We ran r2SCAN+U on lanthanum titanium oxide (LaTiO3) [R-3c, rhombohedral] and found that its calculated least direct gap is 1.56 eV. Measurements on LaTiO3 (Pnma) find a band gap of 0.1 eV (300 K, optical conductivity).
We ran HSE06 on KAl(SO4)2 [P-3m1, trigonal] and found that its calculated least direct gap is 7.68 eV, its density is 2.54 g/cm³ and its energy above competing phases is 28 meV/atom. Measurements on KAl(SO4)2 (P321) find a density of 2.75 g/cm³.
We ran HSE06 on lithium aluminum sulfide (LiAlS2) [Pna21, orthorhombic] and found that its calculated least direct gap is 5.38 eV.
When BeSbF5 [P21/c, monoclinic] is calculated with r2SCAN+rVV10, the calculated least direct gap is 5.65 eV.
When Bi3O2Se3 [I4/mmm, tetragonal] is calculated with HSE06, the calculated least direct gap is 0.91 eV.
When cobalt manganese fluoride (CoMnF4) [P2/m, monoclinic] is calculated with r2SCAN+U, the calculated least direct gap is 3.22 eV.
When aluminum tin oxide (Al2SnO4) [Ama2, orthorhombic] is calculated with HSE06, the calculated least direct gap is 4.68 eV.
We ran HSEsol on Mg2SiC2 [Ibam, orthorhombic] and found that its calculated least direct gap is 2.52 eV, its density is 2.89 g/cm³ and its energy above competing phases is 262 meV/atom.
We ran r2SCANh on Pb2ZnTeO6 [R3] and found that its calculated least direct gap is 3.34 eV, its density is 9.07 g/cm³ and its energy above competing phases is 32 meV/atom.
When wurtzite-derived Zn2SbN3 is calculated with HSE06, the calculated least direct gap is 1.61 eV, the density is 6.30 g/cm³ and the energy above competing phases is 165 meV/atom. In the lab, Zn2SbN3 (alloy, P63mc) shows a band gap of 1.55 eV (film, 4.25 K, near-band-edge photoluminescence).
When strontium copper ruthenium oxide (Sr2CuRuO6) [R-3, rhombohedral] is calculated with r2SCAN, the calculated least direct gap is 0.26 eV.
When cesium barium nickel oxide (CsBaNiO3) [P21/m, monoclinic] is calculated with r2SCAN+U, the calculated least direct gap is 1.74 eV.
When FeOF [Pca21, orthorhombic] is calculated with HSE06, the calculated least direct gap is 4.07 eV.
When Na4SiS4 [P-43m, cubic] is calculated with PBE, the calculated least direct gap is 1.98 eV.
We ran HSE06 on AgCuS [Cmcm] and found that its calculated least direct gap is 1.02 eV. Measurements on AgCuS (room-temperature orthorhombic (beta), Cmc21) find a band gap of 1.25 eV (powder, 300 K, diffuse reflectance).
When silver niobium selenide (AgNbSe2) [P63mc, hexagonal] is calculated with HSE06, the calculated least direct gap is 1.07 eV.